[DSH] CdI2-type SiS2 in P-3m1, trigonal, +1.5% biaxial strain in the (0001) plane: calculated band gap = 2.63 eV
[evGW@r2SCAN] GaBNAs in P-6m2, hexagonal, -0.5% biaxial strain in the (0001) plane: calculated band gap = 0.36 eV
[rSCAN] BaAu2SnS2Se2 in C2: calculated band gap = 1.31 eV
[B1WC] HfSiO4 in I41/amd: calculated band gap = 6.91 eV [experimental value: HfSiO4 (amorphous): band gap 6.0 eV]
[HISS] Y3LuSb2Te2 in Cm, monoclinic: calculated band gap = 0.00 eV
[DFT-HSE06] Ga2At3 in I41/amd, tetragonal, -1.5% biaxial strain in the (110) plane: calculated band gap = 0.00 eV
[AM05] intermetallic NbAl in Fd-3m, cubic: calculated band gap = 0.00 eV
[DFT-r2SCAN] 4H-ZnS in P63mc, +1% uniaxial strain along [11-20]: calculated band gap = 2.70 eV [experimental value: unstrained ZnS (4H, P63mc): band gap 3.85 eV]
[DFT-PBEsol] TiSnTeSSe2 in P1, triclinic: calculated band gap = 0.22 eV
[DFT-HSE06] barium scandium titanium oxide Ba2ScTiO6 in Fm-3m, cubic: calculated band gap = 0.00 eV
[HSEsol+SOC] intermetallic Hf2ZrRh in P4/mmm, tetragonal, -1.6% uniaxial strain along [110]: calculated band gap = 0.00 eV
[PBE0] InAl2B2As5 in Imm2, orthorhombic: calculated band gap = 1.41 eV
[DD-r2SCANH] zinc-blende BN, +2.4% biaxial strain in the (110) plane: calculated band gap = 6.34 eV [experimental value: unstrained BN (cubic, F-43m): band gap 6.4 eV]
[DFT-HSE06] Sn3SeTe2 in C2/m, monoclinic: calculated band gap = 0.00 eV
[GLLB-SC] zinc-blende CdS in F-43m, cubic, +1% uniaxial strain along [110]: calculated band gap = 2.25 eV [experimental value: unstrained CdS (sphalerite, F-43m): band gap 2.4 eV]
[r2SCAN+rVV10] intermetallic MgMn2Au2Sn in Imm2, orthorhombic (remark: not the ground state): calculated band gap = 0.00 eV
[r2SCAN+D3(BJ)] 4H-SnS2 in P63mc: calculated band gap = 1.59 eV [experimental value: band gap 2.22 eV (4-layer polytype, optical absorption)]
[DFT (LDA)] Ta4InGeN2 in P-6m2, hexagonal, on the lattice of V4InGeN2: calculated band gap = 0.00 eV
[DD-PBE0] calcium oxide CaO2 in Pa-3, cubic: calculated band gap = 7.42 eV
[DFT-HSE06] GeSi3 in Fmm2, orthorhombic: calculated band gap = 0.69 eV
[evGW0@r2SCAN] LaSeO3F in P-1, triclinic, -3% uniaxial strain along [001]: calculated band gap = 7.88 eV
[DFT-HSE06] barium lanthanum tantalum selenide Ba2LaTaSe6 in R-3, rhombohedral: calculated band gap = 1.39 eV
[DFT-PBEsol] VMo5 in Cmmm: calculated band gap = 0.00 eV
[HSEsol] SnGe in Pmna, +2% uniaxial strain along [010]: calculated band gap = 0.00 eV
[DFT-HSE06] zinc mercury selenide ZnHgSe2 in Cm, monoclinic: calculated band gap = 0.93 eV
[vdW-DF3-opt1] Na2AuPO4 in I-42m, on the lattice of Na2AgPO4: calculated band gap = 0.45 eV
[DFT-HSE06] W2STe2Se in Cm, monoclinic: calculated band gap = 0.90 eV
[DFT-HSE06] Hg5Se2Te3 in R3m, +1.5% uniaxial strain along [1-100]: calculated band gap = 0.00 eV
[DFT (LDA)] titanium molybdenum silicide TiMoSi in P-62m, hexagonal: calculated band gap = 0.00 eV
[DFT-HSE06] Nb4VCN4 in P-6m2: calculated band gap = 0.00 eV
[DD-r2SCANH] hafnium titanium sulfide HfTi2S6 in R-3, rhombohedral: calculated band gap = 0.97 eV
[DFT-HSE06] CaF2-type PtAl2, -2.4% uniaxial strain along [111]: calculated band gap = 0.00 eV [experimental value: unstrained PtAl2 (Fm-3m): band gap 0 eV (a metal, no gap)]